First-principles data

La2FeSnO6 (R-3), (11-20) surface, 11.6 Å film
functional: r2SCAN
remark: not the ground state
maximum atom-resolved spin moment: 3.992 Bohr magnetons

Mg2CrCo3S8 (R-3m), neutral Cr-on-Co antisite, 28-atom cell
functional: r2SCAN
remark: not the ground state
net spin magnetic moment per cell: 9 Bohr magnetons
maximum atom-resolved spin moment: 2.836 Bohr magnetons

F3InTl (No. 12)
functional: HISS
theoretical smallest valence-to-conduction band gap at the same k-point: 4.180 eV

PbSiO3 (lead(II) metasilicate) (No. 221)
functional: PBEsol
cell volume per atom: 10.2 Å^3/atom
measured: PbSiO3 (P2/c): volume = 14.93 Å³/atom (diffraction)

Sc4Pd2AgIn (R-3m), neutral Pd vacancy, 32-atom cell, from the pure elements
functional: vdW-DF2
remark: doubtful: it includes the strain energy of another functional's geometry
formation energy: 2.38 eV

Ti2AgAl3 (P3m1), neutral Al-on-Ag antisite, 24-atom cell, from the pure elements
functional: PBEsol
formation energy: 0.30 eV

N5Ti2Zr3 (No. 139), neutral antisite zirconium on the titanium sublattice, 50-atom cell, from the pure elements
functional: PBEsol
formation energy: -0.29 eV

Cr5S8Tl (No. 12), neutral vacant sulfur site (site 2 of 4), 28-atom cell
functional: r2SCAN
remark: not the ground state
theoretical largest energy gap near the Fermi level: 0.344 eV
theoretical E_LUMO − E_HOMO: 0.000 eV

AlLaZn(010) (No. 62), 9.3 Å film
functional: r2SCAN+SOC
remark: doubtful: it includes the strain energy of another functional's geometry
E_surf: 1.16 J/m²

Pd12VY3 (No. 123), neutral vacant palladium site (site 1 of 5), 32-atom cell
functional: N12
average DOS within approximately ±0.4 eV of the Fermi level: 0.538 states/eV per atom

CoFe2Pt3 (No. 65)
functional: PBEsol
remark: without LO-TO splitting
highest-frequency Γ mode without LO–TO splitting: 270 cm-1

IrYZn (No. 63), cobalt dopant on an iridium site, 1 in 12
functional: PBEsol
substitutional energy: 1.17 eV

IrNi5(100) (No. 12), 15.0 Å film
functional: HSE06
remark: doubtful: the cells may be in different spin or electronic states, so their differences needn't come from the stated change
work function: 4.14 eV

Ba4Zn (No. 87)
functional: HSE06
theoretical energy band gap: 0.00 eV

Sc2SnO2 (I4/mmm), (100) surface, 5.3 Å film
functional: r2SCAN
average DOS within approximately ±0.2 eV of the Fermi level: 0.399 states/eV per atom

Al3GaPSb3(11-20) (No. 160), 10.6 Å film
functional: LDA
remark: doubtful: it includes the strain energy of another functional's geometry
E_surf: 0.65 J/m²

Ca8Ga2Si (No. 12)
functional: PBEsol
ΔH_f: -0.31 eV/atom

Hf2Se3Te (No. 6), antimony dopant on a selenium site (site 2 of 3), 1 in 12
functional: LDA
theoretical E_LUMO − E_HOMO: 0.000 eV

AlGa9In14Se24 (No. 157)
functional: r2SCAN+D3(BJ)
lattice parameter a: 6.763 Å
unit cell dimension c: 33.21 Å

monoclinic tantalum(IV) telluride (No. 12)
functional: HSE12
remark: doubtful: a reported test of magnetic order or of stability may not show what is said of it
average DOS within approximately ±0.4 eV of the Fermi level: 0.276 states/eV per atom

CdHgMgS3(010) (No. 44), 10.3 Å film
functional: MS-PBEl
ionization energy: 5.78 eV

Fe3B (triiron boride) (No. 62), (010)-oriented surface, 6.5 Å film
functional: HSE06
net spin moment: 2.03 μ_B/atom

VGaO3 (Cmcm), (010) surface, 12.1 Å film
functional: HSE06
remark: not the ground state
⟨d_NN⟩: 1.867 Å
separation of the film's two opposite outermost atomic planes: 10.30 Å
minimum interatomic distance: 1.823 Å

CdAs2 (cadmium diarsenide) (No. 98), palladium dopant on a cadmium site, 1 in 16
functional: r2SCAN
substitutional energy: 1.00 eV